orthorhombic TbCrO3 (terbium chromite) (Pnma, #62)
functional: r2SCAN+U
remark: 4f moments left out
largest site-resolved magnetic moment: 2.37 μ_B
saturation magnetisation μ_0M_s: 0.00 T
ferromagnetic stabilization energy relative to the lowest competing magnetic order: -28 meV per magnetic atom
measured: ordered moment = 8.38 μB (for Tb, neutron diffraction)

rhombohedral Ca2CrO6Os (R-3, #148)
functional: r²SCAN
largest site-resolved magnetic moment: 2.22 μ_B
saturation magnetisation μ_0M_s: 0.00 T
ferromagnetic stabilization energy relative to the lowest competing magnetic order: -210 meV per magnetic atom

tetragonal AuSeU (I4/mmm, #139)
functional: GGA-PBE
largest site-resolved magnetic moment: 2.43 μ_B
saturation magnetisation μ_0M_s: 0.51 T
spin polarization ratio at the Fermi energy (absolute value): 86 %
ferromagnetic stabilization energy relative to the lowest competing magnetic order: 37 meV per magnetic atom

rhombohedral EuO2Rb (R-3m, #166)
functional: r²SCAN
remark: the magnetic order is undecided
largest site-resolved magnetic moment: 6.01 μ_B
saturation magnetisation μ_0M_s: 0.97 T
ferromagnetic stabilization energy relative to the lowest competing magnetic order: 0.0 meV per magnetic atom

Ca2FeCoB2 (P-4m2)
functional: r2SCAN+rVV10
remark: the magnetic order is undecided
largest site-resolved magnetic moment: 0.99 μ_B
saturation magnetisation μ_0M_s: 0.00 T
spin polarization ratio at the Fermi energy (absolute value): 0.0 %
ferromagnetic stabilization energy relative to the lowest competing magnetic order: -3 meV per magnetic atom

rhombohedral chromium triiodide
functional: r2SCAN+rVV10
largest site-resolved magnetic moment: 3.07 μ_B
saturation magnetisation μ_0M_s: 0.26 T
ferromagnetic stabilization energy relative to the lowest competing magnetic order: 4 meV per magnetic atom
measured: ordered moment = 3 μB (for Cr, 4 K, neutron powder diffraction), saturation magnetisation = 0.269 T (BiI3 type)

Sr3Cr2Re2O12 (R3m)
functional: r²SCAN
largest site-resolved magnetic moment: 2.20 μ_B
saturation magnetisation μ_0M_s: 0.20 T
spin polarization ratio at the Fermi energy (absolute value): 100 %
ferromagnetic stabilization energy relative to the lowest competing magnetic order: 22.5 meV per magnetic atom

tetragonal Cu2Gd2In (P4/mbm, #127)
functional: r²SCAN
largest site-resolved magnetic moment: 7.17 μ_B
saturation magnetisation μ_0M_s: 1.65 T
spin polarization ratio at the Fermi energy (absolute value): 4 %
ferromagnetic stabilization energy relative to the lowest competing magnetic order: 18 meV per magnetic atom
measured: ordered moment = 7 μB (for Gd, 2 K, saturation magnetisation per Gd)